Within DFT-r2SCAN, C3GeSn4 (P3m1) is found to have a density of electronic states g(E) within roughly 0.2 eV on either side of the Fermi level of 0.247 states/eV per atom.
Within DFT (LDA), KHF2 (I4/mcm) (+0.75% uniaxial strain along [100]) is found to have a volume per atom of 12.2 Å³/atom. As measured, unstrained KHF2 (I4/mcm) has a volume of 13.68 Å³/atom (diffraction).
Within PBE+D4, Ag3Br2I (P-3m1) is found to have an enthalpy of formation of -0.44 eV per atom.
ordered InSe0.5S0.5 (P-3m1) was studied in PET-OMAD-S+D3(BJ) (machine-learned potential), where its isotropic shear modulus μ (Hill approximation) equals 18.43 GPa, its E_VRH equals 47.53 GPa, its elastic constant C11 equals 72.48 GPa, its elastic constant C12 equals 30.87 GPa, its elastic constant C13 equals 19.43 GPa and its elastic constant C33 equals 58.97 GPa.
Within DFT-PBEsol, Cd2S2SeZn (P3m1) (+1.5% biaxial strain parallel to (0001)) is found to have a volume per atom of 24.4 Å³/atom.
Within DFT-PBE, PbFCl-type OSZr (-1% biaxial strain parallel to (001)) (remark: doubtful) is found to have a relative permittivity ε_r (electronic contribution, averaged over directions) of 10.29 and a polarization-averaged long-wavelength refractive index of 3.208.
cubic AsGa was studied in GW (G₀W₀@PBE), where its calculated energy gap equals 0.96 eV. As measured, it has a band gap of 1.43 eV (sphalerite, at Γ).
Within HSE06@PBE, HgPbS2 (R3m) is found to have a calculated energy gap of 1.54 eV.
Within rSCAN, AsMg6Sn (Amm2) is found to have a density of electronic states g(E) within roughly 0.2 eV on either side of the Fermi level of 0.350 states/eV per atom.
Within optB88-vdW, NbWS4 (Cm) is found to have a density of electronic states g(E) within roughly 0.2 eV on either side of the Fermi level of 0.449 states/eV per atom.
Within DFT (LDA), BiKO2 (R-3m) (remark: without LO-TO splitting) is found to have a top zone-centre optical mode of 406 cm⁻¹.
Within DFT (LDA), O2Si (P6222) (remark: doubtful) is found to have a hole eff. mass (directional harmonic avg.) of 2.698 m0.
B2 AlNi (+4.5% biaxial strain parallel to (111)) was studied in DFT-r2SCAN, where its wavenumber of the lowest-lying optical phonon at the Brillouin zone centre (negative if imaginary) equals 239.9 cm⁻¹.
Within DFT-PBE, LiNaO2V (Cm) (-0.75% axial strain in the [010] direction) is found to have a longest center-to-vertex distance in the Li coordination polyhedron of 1.987 Å and a mean lateral strain ε_lat of 0.106 %.
Within DFT-r2SCAN, fluorite-type SnO2 (Fm-3m) is found to have a volume per atom of 10.8 Å³/atom. As measured, SnO2 (P42/mnm) has a volume of 11.91 Å³/atom (diffraction).
rock-salt MgTe was studied in DFT-PBEsol, where its relative permittivity ε_r (electronic contribution, averaged over directions) equals 8.917, its polarization-averaged long-wavelength refractive index equals 2.986 and its double refraction (n_e − n_o) equals 0.000.
ordered Ta1.5Nb0.5O5 (Pm) (+1.2% biaxial strain parallel to (001)) was studied in DFT-PBE, where its hole eff. mass (directional harmonic avg.) equals 5.001 m0.
NbSiC2 (P3m1) (P3m1 order with 12% unlike pairs) was studied in PET-OMAD-S (machine-learned potential), where its volume per atom equals 12.2 Å³/atom.
elpasolite-type AgCs2F6In (under uniaxial strain of +3% in the [001] direction, other dimensions fixed) was studied in DFT-PBEsol, where its strain energy E_s equals 2.684 meV/atom and its longitudinal stress in uniaxial tension (+) or compression (−) equals 1.561 GPa.
Within PET-OMAD-S (machine-learned potential), ordered Hf0.5Ti0.5Si0.5Ge0.5 (Pmmm) is found to have a volume per atom of 16.3 Å³/atom.
Within DFT-r2SCAN, B2FeNi (Amm2) (+1.5% [001]/[010] shear strain) is found to have a calculated energy gap of 0.00 eV.
Within DFT-PBEsol, a sheet of Hf2TiSnS8 (+1.6% biaxial strain in its plane) is found to have a ⟨d_NN⟩ of 2.484 Å, a thickness excluding van der Waals radii of 3.175 Å, a shortest bond length from Ti to its first coordination sphere of 2.416 Å and a longest center-to-vertex distance in the Ti coordination polyhedron of 2.460 Å.
Within DFT-HSE06, O4SiTi (F-43m) is found to have a calculated smallest direct gap of 6.011 eV.
ordered In0.75Al0.25N (Pc) (+2% biaxial strain parallel to (001)) was studied in DFT-PBEsol, where its volume per atom equals 14.3 Å³/atom.